{"formula": "MnSiN₂", "sg": "Pna2₁", "case": "+1% biaxial strain in the (010) plane", "xc": "PBE0", "theoretical minimum vertical band gap [eV]": 5.091, "maximum site-projected spin moment [μB]": 4.401}
{"formula": "wurtzite GaP", "sg": "P6₃mc", "case": "+1% uniaxial strain along [1-100]", "xc": "PBEsol", "theoretical minimum vertical band gap [eV]": 1.192, "lab value": "GaP (P63mc): band gap = 2.19 eV (nanostructure, film, 10 K, photoluminescence excitation)"}
{"formula": "K4SrSe2F2", "sg": "P4/mmm", "case": "-1.2% uniaxial strain along [001]", "xc": "PBE0@PBE", "theoretical minimum vertical band gap [eV]": 2.917}
{"formula": "BaSrZr₂O₆", "sg": "P4/mmm", "case": "+4.5% shear strain between [100] and [001]", "xc": "PBE0@PBE", "theoretical minimum vertical band gap [eV]": 5.895}
{"formula": "V2MnCoAs2", "sg": "R3m", "case": "-4.5% biaxial strain in the (11-20) plane", "xc": "PBEsol", "remark": "doubtful: the gap is so narrow that the bands may be crossed or inverted", "theoretical minimum vertical band gap [eV]": 0.105}
{"formula": "Y₂InGaO₆", "sg": "P6̄m2", "xc": "r2SCAN0", "theoretical minimum vertical band gap [eV]": 5.346}
{"formula": "AlBN2", "sg": "P-4m2", "case": "-1% biaxial strain in the (110) plane", "xc": "WC", "theoretical minimum vertical band gap [eV]": 2.884}
{"formula": "Sc₆Se₂Te₇", "sg": "C2/m", "xc": "HSE06", "theoretical minimum vertical band gap [eV]": 2.120}
{"formula": "LiInSe2", "sg": "P3m1", "xc": "HSE06", "theoretical minimum vertical band gap [eV]": 0.903, "lab value": "LiInSe2 (Pna21): band gap = 2.85 eV"}
{"formula": "B₂NP", "sg": "P3m1", "case": "+1% uniaxial strain along [0001]", "xc": "HSEsol", "theoretical minimum vertical band gap [eV]": 1.718}
{"formula": "Pb2ZrSnO6", "sg": "P4/mmm", "xc": "B3LYP", "theoretical minimum vertical band gap [eV]": 4.076}
{"formula": "CsRbCl₈", "sg": "Pc", "case": "-0.75% biaxial strain in the (100) plane", "xc": "PBE", "theoretical minimum vertical band gap [eV]": 2.475}